DFT results

| formula | symmetry | functional | result | observed |
|---|---|---|---|---|
| Ti4P3 | I-43d | r²SCAN | volume 14.5 Å^3/atom | volume = 14.65 Å³/atom (diffraction) |
| BaPd2GeP | P4/nmm | r²SCAN | theoretical density 6.96 g/cm³; cohesive energy Ec 4.25 eV per atom; density of states at the Fermi energy 0.648 per eV per atom | - |